Simulation summary

RS-DDH predicts that C<sub>6</sub>H<sub>22</sub>Br<sub>4</sub>N<sub>2</sub>Sn (P-1) (pressurized to 3 GPa) has a computed direct band gap of 6.527 eV. vdW-DF-cx gives MgTa<sub>4</sub>InC<sub>2</sub> (magnesium tantalum indium carbide) (P-6m2) an electronic density of states near the Fermi level (within about 0.2 eV) of 0.417 states/eV per atom. rev-vdW-DF2 gives Sc<sub>2</sub>Si<sub>4</sub>O<sub>11</sub> (P-1) (+0.8% uniaxial deformation along [100]) (remark: doubtful) a hole conductivity effective mass (directional harmonic mean) of 5.995 m_e. GGA-PBEsol gives ordered HgSe<sub>0.5</sub>Te<sub>0.5</sub> (I2<sub>1</sub>2<sub>1</sub>2<sub>1</sub>) an E<sub>f</sub> of -0.2 eV/atom. PET-OMat-S (machine-learned potential) predicts that the Co-Rh-Al compound Co<sub>2</sub>Rh<sub>3</sub>Al<sub>4</sub> (Pmmm) has an E<sub>f</sub> of -0.3 eV/atom. GGA-PBEsol predicts that wurtzite ZnTe has a computed direct band gap of 1.266 eV. Experimentally, ZnTe (P63mc) has a band gap of 2.3 eV (nanostructure, micro-photoluminescence of single nanowires at room temperature). MN12-SX predicts that C<sub>4</sub>H<sub>8</sub>N<sub>2</sub>O<sub>4</sub> (C2/m) (pressurized to 4 GPa) has a computed direct band gap of 4.713 eV. r²SCAN gives Mg<sub>2</sub>CrN<sub>3</sub> (magnesium chromium nitride) (C2/c) a computed energy band gap of 0.3 eV.